First-principles data

Heusler Co<sub>2</sub>FeGa; r2SCAN; net magnetic moment: 1.29 μB per atom [expt.: saturation moment per atom 1.292 μB]
SrRhO3 [Pnma]; r2SCAN; volume: 12.1 Å³ per atom
AgCuZnSiTe<sub>4</sub> [I-4]; r2SCAN; density: 5.71 g/cm³; energy above competing phases: 25 meV/atom; cohesive energy: 2.96 eV/atom
BaAg4Te3 [Cmcm]; mBJ; calculated excess of the least direct gap over the band gap in mBJ: 0.00 eV
Rb<sub>4</sub>P<sub>2</sub>Se<sub>9</sub> [C2/c]; perturbation theory (r²SCAN); electronic permittivity, as AMSET was given it: 4.6
Cu<sub>2</sub>GaAlSe<sub>2</sub>S<sub>2</sub> [C2]; r2SCAN; strength of the strongest infrared line: 438 km/mol per formula unit; strength per volume of all the infrared lines: 12.41 km/mol per Å³; share of the strongest infrared line in the strength of all: 22 %; highest vibration at Γ, without the longitudinal shift: 417 cm⁻¹
FeTa<sub>4</sub>S<sub>8</sub> [P6<sub>3</sub>/mmc]; r²SCAN+rVV10; largest atomic moment: 3.18 μB; magnetisation: 0.17 T; size of the spin polarisation at Fermi level: 5 %; lead of parallel spins over the best other order: 9 meV per magnetic atom
Cu<sub>2</sub>ZnGeSe<sub>4</sub> [I-4]; r2SCAN; shear modulus: 31 GPa; Young's modulus: 80 GPa
Sc<sub>4</sub>GaS<sub>2</sub> [Cmcm]; r2SCAN; phonon-limited resistivity at 300 K along the best direction in r2SCAN: 60.41 μΩ cm
PdTe [P4<sub>2</sub>/mmc]; HSE06; calculated band gap: 0.00 eV [expt.: PdTe (NiAs type, P63/mmc): band gap 0 eV (a metal, no gap)]
Hf<sub>2</sub>AsTe<sub>2</sub> [R-3m]; Meep, on r²SCAN; contrast of the mask's dense lines: 96.4 %; mask's difference in best focus between two pitches: 5.9 nm
RbMnBr<sub>3</sub> [P6<sub>3</sub>cm]; r²SCAN+U+rVV10; largest atomic moment: 4.53 μB; magnetisation: 0.00 T; lead of parallel spins over the best other order: -24 meV per magnetic atom [expt.: RbMnBr3 (CsNiCl3 type, P63/mmc): ordered moment 3.6 μB (for Mn, extrapolated to 0 K, neutron diffraction)]